formula; symmetry; case; expt.; theory; remark; result
CdTe; -; Nb-for-Cd substitution, 25% Nb substitution; undoped CdTe (F-43m): band gap = 1.44 eV (298 K); HSE06; doubtful: the moment doesn't fit the electron count, so bands are partly filled on this k-mesh; "calculated widest gap in the density of states around E_F 0.659 eV; calculated E_gap (HOMO-LUMO) 0.000 eV; cell spin magnetic moment 2.749 Bohr magnetons; largest single-site spin moment (m_max) 1.897 Bohr magnetons"
Al2ZnSe4; P-42m; neutral Al monovacancy, simulation box of 56 atoms; undoped Al2ZnSe4 (I-4): band gap = 3.52 eV (13 K, optical energy gap); HSE12; doubtful; calculated widest gap in the density of states around E_F 1.718 eV
chalcopyrite AlAgS2; -; Ti-for-Ag substitution, 1 out of 10; undoped AlAgS2 (I-42d): band gap = 3.13 eV (single crystal, room-temperature gap); HSE06; doubtful: the moment doesn't fit the electron count, so bands are partly filled on this k-mesh; "calculated widest gap in the density of states around E_F 1.846 eV; calculated E_gap (HOMO-LUMO) 0.000 eV; cell spin magnetic moment 2.75 Bohr magnetons; largest single-site spin moment (m_max) 1.823 Bohr magnetons"
2H-AlCuO2; -; Ag-for-Al substitution, 1 out of 8; -; M06-2X; doubtful: the run may have ended in a false, metastable or unconverged electronic or spin state; "calculated widest gap in the density of states around E_F 3.414 eV; calculated E_gap (HOMO-LUMO) 0.000 eV; cell spin magnetic moment 0.500 Bohr magnetons; largest single-site spin moment (m_max) 0.219 Bohr magnetons"
ordered PbS0.25Se0.75; Pmm2; neutral S self-interstitial, simulation box of 32 atoms; -; DD-r2SCANH; -; "calculated widest gap in the density of states around E_F 0.667 eV; calculated E_gap (HOMO-LUMO) 0.667 eV"
PtSnS3Se; Cm; Al-for-Pt substitution, 1 out of 6; -; HSE06+D3(BJ); -; "calculated widest gap in the density of states around E_F 1.268 eV; calculated E_gap (HOMO-LUMO) 0.000 eV"
monoclinic LaTaO4; P21/c; Sr substituting for La, 1 in 4; -; B3LYP; -; "calculated widest gap in the density of states around E_F 3.223 eV; calculated E_gap (HOMO-LUMO) 2.037 eV; cell spin magnetic moment 1 Bohr magnetons; largest single-site spin moment (m_max) 0.481 Bohr magnetons"
Zn2Cd2Mg3O7; Cm; neutral Cd-on-Zn antisite (site 2 of 2), simulation box of 42 atoms; -; HSE06; -; "calculated widest gap in the density of states around E_F 2.287 eV; calculated E_gap (HOMO-LUMO) 2.287 eV"
4H-SnS2; -; -; band gap = 2.22 eV (4-layer polytype, optical absorption); DD-PBE0; -; "calculated widest gap in the density of states around E_F 2.202 eV; calculated E_gap (HOMO-LUMO) 2.202 eV"
Mg2Cd5STe6; Cm; Se substituting for Te (site 5 of 6), 1 in 12; -; MS1; -; "calculated widest gap in the density of states around E_F 1.191 eV; calculated E_gap (HOMO-LUMO) 1.191 eV"
Cu2GeSeTe2; Cm; Zn-for-Cu substitution, 1 out of 12; -; HSE06; -; "calculated widest gap in the density of states around E_F 0.414 eV; calculated E_gap (HOMO-LUMO) 0.000 eV"
CdBa2H6; I4/mmm; -; -; r2SCAN50; -; "calculated widest gap in the density of states around E_F 4.535 eV; calculated E_gap (HOMO-LUMO) 4.535 eV"
BSe; -; Si-for-B substitution in a sheet, 1 out of 32; -; HSE06; -; "calculated widest gap in the density of states around E_F 3.311 eV; cell spin magnetic moment 1 Bohr magnetons; largest single-site spin moment (m_max) 0.108 Bohr magnetons"
ordered GaP0.5As0.5; P21/m; neutral As monovacancy, simulation box of 32 atoms; undoped GaP0.5As0.5 (alloy, F-43m): band gap = 2.05 eV; v2-sregTM; -; "calculated widest gap in the density of states around E_F 0.223 eV; calculated E_gap (HOMO-LUMO) 0.000 eV"
BaSrBiSbO6; R3; La substituting for Ba, 1 in 4; -; mTASK; -; "calculated widest gap in the density of states around E_F 2.799 eV; calculated E_gap (HOMO-LUMO) 0.000 eV"
InGa5P3As3; Pmm2; -; -; LDA; -; "calculated widest gap in the density of states around E_F 0.627 eV; calculated E_gap (HOMO-LUMO) 0.627 eV"
Cd6ZnSTe6; P1; Ga substituting for Cd (site 3 of 6), 1 in 12; -; vdW-DF2; -; "calculated widest gap in the density of states around E_F 0.223 eV; calculated E_gap (HOMO-LUMO) 0.000 eV"
Pb2Na2S3; P-1; In-for-Pb substitution, 1 out of 10; -; HSE06; -; "calculated widest gap in the density of states around E_F 1.471 eV; calculated E_gap (HOMO-LUMO) 0.000 eV"
Sr3GeO; Pnma; -; -; AM05; -; "calculated widest gap in the density of states around E_F 0.302 eV; calculated E_gap (HOMO-LUMO) 0.302 eV"
GeSb2Te4; R3m; Na-for-Ge substitution, 1 out of 7; -; rev-vdW-DF2; -; "calculated widest gap in the density of states around E_F 0.252 eV; calculated E_gap (HOMO-LUMO) 0.000 eV"
B-Ta2O5; -; Cu-for-Ta substitution, 1 out of 12; Ta2O5 (phase not stated): band gap = 4.0 eV (n-type); DSH; -; calculated widest gap in the density of states around E_F 3.429 eV
GeS2; P42/nmc; -; GeS2 (amorphous): optical gap = 3.07 eV (298 K, Tauc gap); LDA; -; "calculated widest gap in the density of states around E_F 1.011 eV; calculated E_gap (HOMO-LUMO) 1.011 eV"
tialite (TiAl2O5); -; -; -; RS-DDH; -; "calculated widest gap in the density of states around E_F 5.708 eV; calculated E_gap (HOMO-LUMO) 5.708 eV"
Sn3Ca9O2; P-3m1; -; -; HSE12; -; "calculated widest gap in the density of states around E_F 0.716 eV; calculated E_gap (HOMO-LUMO) 0.716 eV"